First-principles data

| Formula | Symmetry | Case | Method | Remark | Result | expt. |
|---|---|---|---|---|---|---|
| Bi3S4(0001) slab | #166 | - | RPBE | - | ΔE_ads(CO) at the RPBE level -0.01 eV | - |
| Co2NiSi2 | #51 | - | r2SCAN meta-GGA | - | volume 11.3 Å^3/atom | - |
| KNa3Li12Si4O16(211) slab | #87 | - | r2SCAN meta-GGA | may be polar | surface energy 0.96 J m⁻² | - |
| Ag8Hg16In7RhSe32 | #1 | - | r²SCAN+rVV10 | - | ρ 7.00 g/cm^3; E_hull (compound itself excluded from the hull) 61 meV/atom; atomisation energy per atom 2.62 eV per atom; electronic density of states at the Fermi level N(EF) 0.02 per eV per atom | - |
| TiTa6W5(100) slab | #71 | - | r²SCAN+rVV10 | - | surface energy 3.24 J m⁻² | - |
| AgMg2AlS4 | Pmn21 | - | r2SCAN meta-GGA | - | vertical energy gap from the conduction band edge to the next band up 1.21 eV; smallest energy separation to the next band among states near the valence band maximum 0.00 eV; lowest hole effective mass in any crystal direction 0.91 m0; effective hole mass mh* along the direction of largest mass 6.12 m0; energy separation between the VBM and the opposite-spin valence band edge 0.00 eV; energy separation between the highest and second-highest valence bands at the VBM k-point 0.00 eV | - |
| Ba4IrO6 | R-3c | - | r²SCAN+rVV10 | - | shear modulus 40 GPa; Young's modulus E 106 GPa | - |
| Ti6ZnGa | #200 | - | r2SCAN meta-GGA | - | ΔHf -0.23 eV per atom | - |
| Zr2Al3C4 | #194 | isolated As impurity | r2SCAN meta-GGA | - | ΔH_sol(As on C site) 0.56 eV; ΔH_sol(As on C site) at saturation 1.67 eV; As_C defect relaxation volume ΔV_rel 14.7 Å^3 | - |
| ilmenite-type TlSbO3 | - | - | vdW-DF-cx | - | ρ 7.03 g/cm^3; E_hull (compound itself excluded from the hull) -81 meV/atom | - |
| orthorhombic Cu3Ge | - | - | DFT (PBEsol) | - | net magnetization 0.00 μ_B/atom | - |
| CsI2 | I4/mmm | (112) surface | r²SCAN+rVV10 | - | surface energy 0.16 J m⁻² | - |
| Al5C3N | #186 | - | r²SCANh | - | volume 11.2 Å^3/atom | volume = 11.22 Å³/atom (diffraction) |
| BiRuSe | #14 | - | r²SCAN+rVV10 | - | ρ 10.28 g/cm^3; E_hull (compound itself excluded from the hull) -43 meV/atom; atomisation energy per atom 4.30 eV per atom | - |
| Sc2CuGa8 | #123 | - | r2SCAN meta-GGA | - | ρ 6.42 g/cm^3; E_hull (compound itself excluded from the hull) 18 meV/atom; atomisation energy per atom 3.53 eV per atom; electronic density of states at the Fermi level N(EF) 0.34 per eV per atom | - |
| Sc4TeS2(131) slab | #63 | - | DFT (PBEsol) | - | surface energy 0.94 J m⁻² | - |
| columbite-type CaNb2O6 | - | neutral vacant O site, O-rich | r2SCAN meta-GGA | - | energy of formation 5.78 eV | - |
| Mg2Pt5Ge | Pbam | (010) surface | r2SCAN meta-GGA | - | surface energy 1.71 J m⁻² | - |
| Bi2MgTiO6 | #146 | neutral vacant Bi site | r2SCAN meta-GGA | - | change in net spin moment caused by a single vacancy 0.99 μ_B | - |
| Zr3Ru4Ga | P4/mmm | - | r2SCAN meta-GGA | - | ρ 9.46 g/cm^3; E_hull (compound itself excluded from the hull) 27 meV/atom; atomisation energy per atom 6.28 eV per atom; electronic density of states at the Fermi level N(EF) 0.23 per eV per atom | - |
| MgGa2SiN4 | Pmn21 | - | G₀W₀@r²SCAN | - | theoretical Eg^G₀W₀ 4.92 eV | - |
| CaHf4N6 | #12 | - | r2SCAN meta-GGA | - | volume 13.7 Å^3/atom | - |
| Zr3SbN | Cmcm | - | r2SCAN meta-GGA | - | volume 18.2 Å^3/atom | - |
| alpha-MnMoO4(110) slab | - | against: GaAs | band alignment (HSE06, as a correction to r²SCAN+U+rVV10) | - | HSE06 conduction band offset relative to GaAs for the most stable surface 0.90 eV; VBO for holes coming from GaAs (HSE06, most stable face) 1.08 eV; HSE06 min(CBO, VBO) vs. GaAs 0.90 eV | - |